DFT results

Calculations on scandium indium aluminum nitride (Sc<sub>2</sub>In<sub>2</sub>AlN<sub>5</sub>) in I4mm with GGA-PBE yield a lattice constant a of 3.207 Å, a lattice constant c of 22.60 Å, a density of 5.952 g/cm³, a mean distance to the nearest neighbour of 2.159 Å, a shortest distance from N to its first shell of neighbours of 2.059 Å and a longest distance from N to its first shell of neighbours of 2.560 Å.

Calculations on the Co-Ni-Cu-Al compound Co<sub>3</sub>Ni<sub>2</sub>Cu<sub>3</sub>Al<sub>8</sub> in Pmm2 with GGA-PBEsol yield a volume of 12.0 Å³/atom.

With r²SCAN, we obtain for FeAl in Pm-3m a density of states within about 0.2 eV of the Fermi level of 1.030 states/eV per atom, a mean Fermi velocity of 3.195 10⁵ m/s, a spin polarisation near the Fermi level of -81.60 % and a largest spin moment on one atom of 0.865 μB. In experiments on it, the ordered moment is 0 μB (for Fe).

Calculations on LaFeO3 in Pm-3m (at 20 GPa) with r²SCAN yield a computed band gap of 0.00 eV.